DFT results

crystal  symmetry  system  experiment  theory  remark  result
NO₃Cl  #36  -  -  r2SCAN+D4  -  calculated least direct gap 3.58 eV
Li₃WO₃F₃  #119  -  -  r2SCAN+rVV10  -  density 4.97 g/cm³; cohesive energy 5.21 eV/atom; states at Fermi level 0.023 per eV per atom
orthorhombic Sr2Si  Pnma  -  formation enthalpy -119.1 kJ/mol, or -0.4115 eV/atom (powder, 298 K, Knudsen effusion mass spectrometry and weight loss)  r2SCAN+rVV10  -  energy of formation -0.48 eV per atom
NbO₂  #136  -  NbO2 (I41/a): density 5.9 g/cm³ (X-ray); NbO2 (tetragonal, I41/a): cohesive energy 6.9272 eV per atom (0 K)  DFT (r2SCAN)  -  density 5.84 g/cm³; energy above competing phases 45 meV/atom; cohesive energy 6.79 eV/atom; states at Fermi level 0.28 per eV per atom
GaTeCl  #58  -  GaTeCl (phase not stated): density 4.17 g/cm³  r2SCAN+D4  -  density 4.44 g/cm³; energy above competing phases -55 meV/atom
CsMo₂Cl₇  #11  -  -  DFT (r2SCAN)  -  energy of formation -1.43 eV per atom
cubic perovskite SrSiO₃  -  -  -  DFT (r2SCAN)  -  calculated least direct gap 4.51 eV
Rb₂Os₂Mo₆O₂₇  #2  -  -  r2SCAN+U  -  calculated band gap 2.48 eV
MnTiSe₂  #164  -  -  hybrid DFT (HSE06)  -  calculated least direct gap 1.38 eV
Sc₃Mg₄Ni₂  #139  -  -  DFT (PBE)  -  volume 19.9 Å³ per atom
LiYHfO₄  #119  -  -  hybrid DFT (HSE06)  -  volume 13.2 Å³ per atom
Pb₂NiMnO₆  #146  -  -  r2SCAN+U  -  largest atomic moment 2.68 μB; magnetisation 0.49 T; lead of parallel spins over the best other order 3 meV per magnetic atom
Sr₂FeVO₆  #65  -  -  r2SCAN+U  -  largest atomic moment 3.84 μB; magnetisation 0.00 T; lead of parallel spins over the best other order -202 meV per magnetic atom
Gd₃Au₃Bi₄  #220  -  -  r2SCAN+rVV10  -  largest atomic moment 7.09 μB; magnetisation 0.00 T; lead of parallel spins over the best other order -10 meV per magnetic atom
Re2CoIr7  P4/nmm  -  -  DFT (r2SCAN)  -  density 21.04 g/cm³; cohesive energy 7.06 eV/atom; states at Fermi level 0.84 per eV per atom
La₂SeS₂  #62  -  -  hybrid DFT (HSE06)  -  volume 25.9 Å³ per atom
K₂Ga₃  #139  -  -  DFT (r2SCAN)  -  net moment 0.00 μB per atom
HgBr₂  #61  -  HgBr2 (rhombic, Cmc21): density 6.05 g/cm³  r2SCAN+D4  -  density 6.08 g/cm³; energy above competing phases 29 meV/atom
Fe₆Rh₂N  #99  double counting: fixed, kelvin: 600  -  PBEsol+DMFT at 600 K with a fixed double counting  -  magnetic ions' share of the states at the poorer edge of the gap by DMFT, taken as 0 if there is no gap or a wide band sets it 0.0 %; mean lasting moment of the Fe atoms by DMFT 2.3 μB
TiPtAl  #189  -  -  DFT (r2SCAN)  -  net moment 0.00 μB per atom
KNa2Cl7  I4/mmm  -  -  r2SCAN+rVV10  -  calculated band gap 2.84 eV
UCoIr5Zn  P4/mmm  -  -  DFT (PBE)  -  volume 15.2 Å³ per atom
Li₃BS₃  #161  -  Li3BS3 (Pnma): volume 18.05 Å³/atom (293 K, diffraction)  DFT (r2SCAN)  -  volume 17.3 Å³ per atom
Na₃Ni₁₀O₂₀  #2  -  -  r2SCAN+rVV10  the magnetic order is undecided  largest atomic moment 0.83 μB; magnetisation 0.00 T; lead of parallel spins over the best other order -1 meV per magnetic atom